When La2Ni4InPb (space group P2/m) ((2+2) SL) is calculated with PET-OMat-S (machine-learned potential), the mean atomic volume is 20.0 Å³/atom.
When YLuNb2O8 (space group P-1) ((2+2) SL) is calculated with r2SCAN, the mean atomic volume is 12.1 Å³/atom.
We ran r2SCAN on Fe2CoNi2Ir7 (space group Cmmm) ((1+1) SL) (remark: doubtful) and found that its mean atomic volume is 13.1 Å³/atom.
When ordered BaCuAs0.5Sb0.5 (space group Pmma) is calculated with PET-OMat-S (machine-learned potential), the mean atomic volume is 27.7 Å³/atom.
When LaVN2 (space group P4/mmm) is calculated with PBEsol, the mean atomic volume is 13.2 Å³/atom.
We ran r2SCAN on Sb (space group I41/amd) and found that its mean atomic volume is 29.1 Å³/atom. When Sb (R-3m) is measured, the volume is 29.96 Å³/atom (4 K, diffraction).
When U2SbAsSe2 (space group P21/m) ((2+2) SL) is calculated with SevenNet-0 (machine-learned potential), the mean atomic volume is 23.4 Å³/atom.
When Zr2Mn2GaGeC2 (space group P-6m2) (1 + 1 superlattice) is calculated with PET-OMat-S (machine-learned potential), the mean atomic volume is 13.9 Å³/atom.
We ran PBEsol on BiSbTe2Se2 (space group C2/m) ((2+2) SL) and found that its mean atomic volume is 32.1 Å³/atom.
When Sr2Ca4SeTe5 (space group C2/m) is calculated with HSE06, the mean atomic volume is 33.0 Å³/atom.
We ran PBEsol on ordered AgAuSn0.5Ge0.5O2 (space group C2) ((1+1) SL) and found that its mean atomic volume is 15.8 Å³/atom.
We ran PBEsol on ordered Ba0.5Ca0.5Si2 (space group P6/mmm) ((2+2) SL) and found that its mean atomic volume is 22.1 Å³/atom.
We ran HSE12s on YSiGe (space group P6/mmm) ((3+3) SL) and found that its mean atomic volume is 20.4 Å³/atom.
We ran HSE06 on ordered Hf0.5Zr0.5CuGa (space group P-6m2) ((2+2) SL) and found that its mean atomic volume is 16.5 Å³/atom.
When AlYAg2 (space group Fm-3m) is calculated with r2SCAN, the mean atomic volume is 19.6 Å³/atom.
We ran SevenNet-0 (machine-learned potential) on AlTe (space group Fm-3m) and found that its mean atomic volume is 26.3 Å³/atom.
When WNbS4 (space group P-6m2) is calculated with r²SCAN+D3(BJ), the mean atomic volume is 18.6 Å³/atom.
We ran PET-OMat-S (machine-learned potential) on Rb2MnBr2Cl2 (space group I4/mmm) ((1+1) SL) (remark: not the ground state) and found that its mean atomic volume is 32.4 Å³/atom.
When Cu6TiIn (space group Pmm2) ((1+1) SL) is calculated with r2SCAN, the mean atomic volume is 13.2 Å³/atom.
When ordered IrSn0.5Ge0.5 (space group Pbcm) ((2+2) SL) is calculated with PET-MAD-S 1.6 (machine-learned potential), the mean atomic volume is 17.6 Å³/atom.
We ran LDA on MgZnC (space group F-43m) ((1+1) SL) and found that its mean atomic volume is 11.5 Å³/atom.
We ran SG4 on LaScZr2P4 (space group P21/m) (2 + 2 superlattice) and found that its mean atomic volume is 19.8 Å³/atom.
When cubic SnTe is calculated with LDA, the mean atomic volume is 30.1 Å³/atom. In the lab, SnTe (Fm-3m) shows a volume of 31.45 Å³/atom (diffraction).
When CaIrO3-type MgSiO3 is calculated with rigid-ion Morse (force field), the mean atomic volume is 8.7 Å³/atom. Measurements on MgSiO3 (Pbca) find a volume of 10.42 Å³/atom (diffraction).